AuF3 (P6122): calculated and measured properties

### Density
| source | value | notes |
|---|---|---|
| r2SCAN+rVV10 | 7.11 g/cm³ | calculated |
| lab | 6.75 g/cm³ | 293 K |
| lab | 6.7 g/cm³ | 293 K, pycnometry |

### Formation energy
| source | value | notes |
|---|---|---|
| r2SCAN+rVV10 | -1.153 eV/atom | calculated |
| lab | -360 kJ/mol, or -0.94 eV/atom | formation enthalpy, 298 K, thermochemical tables |
| lab | -363.6 kJ/mol, or -0.9421 eV/atom | formation enthalpy, single crystal, 298 K |
| lab | -86.9 kcal/mol, or -0.942 eV/atom | formation enthalpy, single crystal, 298 K |
| lab | -348.2 kJ/mol, or -0.9022 eV/atom | formation enthalpy |